First-principles data

[r²SCAN] LaCo2As2 (I4/mmm, #139): mean atomic volume = 17 Å^3/atom [experimental value: volume 17.21 Å³/atom (298 K, diffraction)]
[r²SCAN] CsYSe2 (P63/mmc, #194): mean atomic volume = 33 Å^3/atom
[r²SCAN] K2Cu3F11 (Immm, #71): mean atomic volume = 13 Å^3/atom
[r²SCAN] LiMn4N5 (I4/m, #87): mean atomic volume = 9 Å^3/atom
[r2SCAN+U] MnFeP2O7 (P1): mean atomic volume = 11 Å^3/atom
[r2SCAN+rVV10] zirconium tetrafluoride (ZrF4) (I4/mmm, #139): mean atomic volume = 13 Å^3/atom [experimental value: ZrF4 (P42/m): volume 12.04 Å³/atom (293 K, diffraction)]
[r²SCAN] RbZn4SbAs2 (R-3m, #166): mean atomic volume = 24 Å^3/atom
[PBE0] BaHfF6 (Cmme): mean atomic volume = 15 Å^3/atom
[r²SCAN] ScTc (Pm-3m, #221): mean atomic volume = 17 Å^3/atom
[r2SCAN+U] NiTeO4 (I41md, #109): mean atomic volume = 11 Å^3/atom
[r²SCAN] NiP3 (Im-3): mean atomic volume = 15 Å^3/atom [experimental value: volume 14.92 Å³/atom (diffraction)]
[r2SCAN+rVV10] InSeI (P63mc): mean atomic volume = 34 Å^3/atom [experimental value: InSeI (I41/a): volume 36.45 Å³/atom (diffraction)]
[r²SCAN] Sc2TiO2S2 (P63/mmc, #194): mean atomic volume = 14 Å^3/atom
[GGA-PBE] ScAl (Fd-3m, #227): mean atomic volume = 20 Å^3/atom
[r2SCAN+U] Ni2FeCr3O8 (R3m, #160): mean atomic volume = 10 Å^3/atom
[HSEsol] Al2TeS2 (Cc): mean atomic volume = 25 Å^3/atom
[r²SCAN] La2Cu2In (P4/mbm): mean atomic volume = 24 Å^3/atom [experimental value: volume 24.39 Å³/atom (diffraction)]
[r²SCAN] Ti3Mn2Sn3 (Cmcm, #63): mean atomic volume = 18 Å^3/atom
[HSE] lithium bifluoride (LiHF2) (P3221, #154): mean atomic volume = 11 Å^3/atom
[r2SCAN+U] KMnO2 (Pna21, #33): mean atomic volume = 15 Å^3/atom
[r2SCAN+U] hexagonal rubidium manganese trichloride (P63/mmc, #194): mean atomic volume = 27 Å^3/atom
[r²SCAN] Zr5Ge3Si (P63/mcm): mean atomic volume = 19 Å^3/atom
[r2SCAN+U] Ba5Mn3O12 (R-3m, #166): mean atomic volume = 15 Å^3/atom
[r²SCAN] KTm(SO4)2 (C2/m, #12): mean atomic volume = 16 Å^3/atom